First-principles data

crystal	symmetry	experimental value	method	result
B20 SiTc(100) surface	-	-	DFT (r2SCAN)	specific surface energy 2.54 J/m^2
Ga11S16	P-4m2, tetragonal	-	r2SCAN, for the best-conducting or the mean polarisation	first plasmon energy E_p (best-conducting or mean polarisation) 0.92 eV
xenotime-type scandium arsenate	-	-	DFT (r2SCAN)	formation enthalpy -2.46 eV per atom
O3PbRb2(110) surface	Cmc21, orthorhombic	-	DFT (r2SCAN)	specific surface energy 0.36 J/m^2
O6Pt3Sr	Cmmm, orthorhombic	-	DFT (r2SCAN)	ρ_calc 10.33 g/cm^3; formation energy with respect to competing phases 26 meV/atom; energy of cohesion 4.74 eV per atom
HgMg3Te4	P-43m, cubic	-	r2SCAN+rVV10	formation enthalpy -0.80 eV per atom
GaGeO3	P-31m, trigonal	-	DFT (r2SCAN)	rigidity modulus 64 GPa; elastic modulus 165 GPa
Ga6La2Sr	P6/mmm, hexagonal	-	DFT (r2SCAN)	rigidity modulus 50 GPa; elastic modulus 118 GPa
H-LaBO3	P21/m	volume = 12.86 Å³/atom (diffraction)	hybrid DFT (HSE06)	average volume per atom 12.9 A^3/atom
1T-zirconium diselenide	-	density = 5.47 g/cm³, cohesive energy = 5.09 eV per atom (heats of formation)	r2SCAN+rVV10	ρ_calc 5.38 g/cm^3; formation energy with respect to competing phases -127 meV/atom; energy of cohesion 5.36 eV per atom
Zr2Ga3	Fdd2	-	r2SCAN+rVV10, from the optical spectrum	Drude plasma frequency 3.32 eV
Au2HgIn2Sn	P-4m2	-	DFT (r2SCAN)	B_0 68 GPa